Simulation summary

Li$_2$ZnVO$_4$ [No. 187], Va$_\text{V}^{0}$ center, supercell of 32 atoms | PBE | average outward breathing displacement of the defect's nearest neighbours 0.323 Å | largest host-atom relaxation distance 0.473 Å
scheelite-type AgReO$_4$, (001) surface plane, 5.7 Å slab | r2SCAN | calculated lowest direct band-gap energy E$_{dir}$ 2.386 eV
perovskite BaZrS3 [Pnma] | MACE-MPA-0 (machine-learned potential) | atomic volume 25.4 Å³/atom
PtPdSi$_2$ [No. 31] | rev-vdW-DF2 | density of electronic states g(E) within roughly 0.4 eV on either side of the Fermi level 0.271 states/eV per atom
CaMn$_2$P$_2$ [No. 164], (11-20) surface plane, 3.7 Å slab | PBEsol | surface energy 1.36 J m-2
PbF2 [Fm-3m], (111) surface, 10.4 Å film | LDA | ionisation energy 7.09 eV
rock-salt HfC [Fm-3m], (110) surface, 19.4 Å film | PBE | density of electronic states g(E) within roughly 0.2 eV on either side of the Fermi level 0.253 states/eV per atom
In$_2$AlP$_3$ [No. 164] | vdW-DF-cx | density of electronic states g(E) within roughly 0.4 eV on either side of the Fermi level 0.409 states/eV per atom
Mo$_4$GaS$_8$ [No. 216], (001) surface plane, 14.5 Å slab | HSE03 | largest atomic spin magnetic moment 0.190 μ_B
Hf2TiC3 [P-3m1], (10-10) surface, 8.4 Å film | PBE | ⟨d$_{NN}$⟩ 2.136 Å | extent of the slab's atomic coordinates along the surface normal 7.109 Å | shortest interatomic contact 2.037 Å
TaNb2N3 [Pmn21], S substituting for N (next to 5 Nb and 1 Ta), 8.33% S | PBE | density of electronic states g(E) within roughly 0.4 eV on either side of the Fermi level 0.122 states/eV per atom
H$_4$FeMnO$_4$ [No. 10], 2D sheet, 2L | rVV10 (remark: not the ground state) | vertical distance between the top and bottom atoms 8.673 Å | average spacing between adjacent layers 4.601 Å
TaMoCN [No. 156] | PBE | DOS at the Fermi level 0.249 states/eV per atom
calcite-type GaBO$_3$, Sn$_\text{B}$ center, site fraction 1/8 | PBEsol | substitutional energy 6.53 eV
InGaAlP$_3$ [No. 44], (010) surface plane, 4.0 Å slab | PBEsol | surface energy 0.69 J m-2
Ru [Fm-3m] | LDA | calculated energy gap 0.00 eV; vs measured: Ru (P63/mmc): band gap 0 eV (a metal, no gap)